Simulation summary

Task: estimate the DFT (PBEsol) result for tetragonal Ba4TiFeTa2O12 (I4/mmm, #139).
Answer: net magnetic moment 0.21 μB/atom

Q: What does PBEsol+U give for a (001)-oriented surface of orthorhombic TiO2 (Pnma, #62) (13.5 Å film)?
A: The ionization energy is 6.19 eV.
When TiO2 (P42/mnm) is measured, the ionisation energy is 7.36 eV (single crystal, (001) face, photoelectron spectroscopy).

Task: estimate the MACE-MPA-0+D3(BJ) (machine-learned potential) result for a 2D slab of monoclinic ordered Hf0.5Zr0.25Ti0.25S2 (C2/m, #12) (1 layer).
Answer: cleavage energy 0.41 J/m2

Task: estimate the DFT (PBEsol) result for a (100)-oriented surface of tetragonal LaPtNiSi2 (I4mm, #107) (8.3 Å film).
Answer: work function 4.17 eV

Q: What does PET-OMat-S (machine-learned potential) give for tetragonal ordered CdTe0.5S0.5 (P4/mmm, #123)?
A: The volume is 25.1 Å³/atom.

Task: estimate the DFT-LDA result for chlorine incorporated on the oxygen sublattice in cubic Cu2O (Pn-3m, #224) (1 in 8) (remark: doubtful: it includes the strain energy of another functional's geometry).
Answer: substitution energy 3.36 eV

Task: estimate the PBE+D3(BJ) result for monoclinic ordered MoSe1.25S0.75 (Cm, #8) (remark: doubtful).
Answer: mean electron effective mass 0.60 m_e

Q: What does rVV10 give for trigonal ScSnGeSbSe3S2 (P3m1, #156)?
A: The density is 4.851 g/cm³, the mean distance to the nearest neighbour is 2.774 Å, the lattice constant a is 4.015 Å, the lattice constant c is 16.16 Å, the mean distance from Se to its 3 nearest neighbours is 2.833 Å and the mean distance from S to its 3 nearest neighbours is 2.714 Å.